{"formula": "NiAgSi4", "sg": "P4/mmm", "case": "at 6 GPa", "xc": "GGA-PBE", "calculated band gap E_g [eV]": 0.00}
{"formula": "SrTlV2F11", "sg": "I4/m", "xc": "PBE+U", "net spin moment [μB/atom]": 0.00}
{"formula": "Ag2CoAl", "sg": "P4/mmm", "case": "at 6 GPa", "xc": "GGA-PBEsol", "lattice constant a [Å]": 3.731, "unit cell dimension c [Å]": 3.945, "density [g/cm3]": 9.124, "mean nearest-neighbour distance [Å]": 2.638, "minimum first-shell coordination distance d_min of Al [Å]": 2.638, "distance from aluminum to the furthest atom in its first coordination sphere [Å]": 2.715}
{"formula": "antiperovskite Sc3InN", "sg": "Pm-3m", "xc": "GGA-PBE", "density of states within about 0.2 eV of the Fermi energy [states/eV per atom]": 0.492}
{"formula": "Cd2MnS2Se", "sg": "P3m1", "xc": "DFT-LDA", "remark": "not the ground state", "net spin moment [μB/atom]": 0.83}
{"formula": "ScInN2", "sg": "R-3m", "case": "+1% biaxial strain in the (10-10) plane", "xc": "MACE-MPA-0 (machine-learned potential)", "frequency of the lowest Γ-point optical mode (negative values denote imaginary frequencies) [cm-1]": 82.91}
{"formula": "TiCoSi", "sg": "P-62m", "case": "+2% uniaxial strain along [1-100]", "xc": "GGA-PBEsol", "average transverse strain [%]": -0.564}
{"formula": "Zn2Bi", "sg": "P6/mmm", "xc": "r²SCAN", "average Fermi velocity [10⁵ m/s]": 12.05}
{"formula": "wurtzite SiC", "case": "-3% uniaxial strain along [1-100]", "xc": "MEAM (force field)", "energy relative to the unstrained structure [meV per atom]": 10.77, "uniaxial stress σ (positive in tension) [GPa]": -10.97}
{"formula": "ordered CdTe0.75Se0.25", "sg": "P-43m", "case": "+1.8% shear strain between [001] and [110]", "xc": "HSE06@PBE", "calculated band gap E_g [eV]": 1.28}
{"formula": "MoP", "sg": "P6_3/mmc", "case": "+3% biaxial strain in the (0001) plane, other dimensions held", "xc": "SevenNet-l3i5 (machine-learned potential)", "frequency of the lowest Γ-point optical mode (negative values denote imaginary frequencies) [cm-1]": 56.51}
{"formula": "IrCo", "sg": "R-3m", "xc": "GGA-PBEsol", "lattice constant a [Å]": 2.635, "unit cell dimension c [Å]": 12.42, "density [g/cm3]": 16.76, "mean nearest-neighbour distance [Å]": 2.568, "minimum first-shell coordination distance d_min of Co [Å]": 2.568, "distance from cobalt to the furthest atom in its first coordination sphere [Å]": 2.635}
{"formula": "α-Co", "sg": "P6_3/mmc", "xc": "PET-OMat-S (machine-learned potential)", "bulk modulus B [GPa]": 151, "measured": "bulk modulus = 191 GPa"}
{"formula": "Ta2PdS6", "case": "atomically thin sheet, +0.5% biaxial strain in its plane", "xc": "PET-OMAD-S (machine-learned potential)", "energy relative to the unstrained structure [meV per atom]": 0.556, "mean in-plane stress (σ_xx + σ_yy)/2 (negative in compression) [N/m]": 0.546}
{"formula": "TaVS5", "sg": "C2/m", "xc": "PET-MAD-S 1.6 (machine-learned potential)", "atomic volume [Å^3/atom]": 27.6}
{"formula": "Sr2ZrHfO6", "sg": "P4/mmm", "xc": "DFT-LDA", "density [g/cm3]": 6.596, "mean nearest-neighbour distance [Å]": 2.206, "lattice constant a [Å]": 5.775, "unit cell dimension c [Å]": 4.083, "avg. NN distance at the Hf site (6 neighbors) [Å]": 2.035}
{"formula": "ordered InAs0.75P0.25", "sg": "P-43m", "xc": "PET-OMat-S+D3(BJ) (machine-learned potential)", "frequency of the lowest Γ-point optical mode (negative values denote imaginary frequencies) [cm-1]": 47.85}
{"formula": "Co3PtSi4", "sg": "R3", "xc": "GFN1-xTB (tight binding)", "C44 [GPa]": 57.03, "Poisson's ratio (Voigt–Reuss–Hill average)": 0.346, "longitudinal acoustic velocity (polycrystalline average) [km s⁻¹]": 5.153, "transverse wave speed c_T in a polycrystalline solid [km s⁻¹]": 2.498, "Debye temperature (elastic) [K]": 359.4}
{"formula": "Pb3Au2O5F2", "sg": "I4/mmm", "xc": "GGA-PBE", "density of states within about 0.4 eV of the Fermi energy [states/eV per atom]": 0.140}
{"formula": "Ti3VO8", "sg": "P2/m", "xc": "MACE-MPA-0 (machine-learned potential)", "frequency of the lowest Γ-point optical mode (negative values denote imaginary frequencies) [cm-1]": -101.7}
{"formula": "diamond (C)", "case": "-1% biaxial strain in the (001) plane", "xc": "GW (G0W0 from PBE)", "calculated minimum direct band gap [eV]": 7.382, "measured": "unstrained C (diamond, Fd-3m): smallest direct gap = 7.0 eV (approximate, optical spectrum threshold)"}
{"formula": "ZrSi7C8", "sg": "P3m1", "xc": "PET-OMAD-S (machine-learned potential)", "frequency of the lowest Γ-point optical mode (negative values denote imaginary frequencies) [cm-1]": 16.02}
{"formula": "orthorhombic FeS2", "xc": "GW (G0W0 from PBE)", "calculated minimum direct band gap [eV]": 1.074}
{"formula": "ScLuAl2O6", "sg": "P21/c", "case": "at 12 GPa", "xc": "GGA-PBEsol", "atomic volume [Å^3/atom]": 10.2}
{"formula": "ordered MoS1.5Se0.5", "case": "atomically thin sheet, on the lattice of Ge2S3Se", "xc": "r²SCAN", "mean nearest-neighbour distance [Å]": 2.456, "thickness excluding van der Waals radii [Å]": 3.283, "avg. NN distance at the Mo site (6 neighbors) [Å]": 2.504}
{"formula": "Lu4AlNbO10", "sg": "Cc", "xc": "GGA-PBE", "remark": "doubtful", "electron effective mass m* [m₀]": 0.71}
{"formula": "Sc2AlN3", "sg": "P-3m1", "xc": "SevenNet-l3i5 (machine-learned potential)", "atomic volume [Å^3/atom]": 10.5}
{"formula": "WTi4C5", "sg": "R-3m", "case": "+3.6% uniaxial strain along [0001], other dimensions held", "xc": "GGA-PBE", "density of states within about 0.2 eV of the Fermi energy [states/eV per atom]": 0.224, "energy relative to the unstrained structure [meV per atom]": 20.08, "uniaxial stress σ (positive in tension) [GPa]": 17.27}
{"formula": "AlB2N3", "sg": "Cmc2_1", "xc": "r²SCAN", "atomic volume [Å^3/atom]": 7.2}
{"formula": "ZrCoAs", "sg": "P4/nmm", "xc": "SevenNet-0 (machine-learned potential)", "atomic volume [Å^3/atom]": 17.5}
{"formula": "TaNb2N3", "sg": "Amm2", "xc": "r2SCAN+rVV10", "remark": "doubtful: it includes the strain energy of another functional's geometry", "heat of formation [eV/atom]": -1.45}
{"formula": "Sr2BiNbO6", "sg": "Amm2", "xc": "DFT-LDA", "lattice constant a [Å]": 8.068, "cell parameter along the b axis [Å]": 6.114, "unit cell dimension c [Å]": 6.417, "density [g/cm3]": 6.013, "mean nearest-neighbour distance [Å]": 2.070}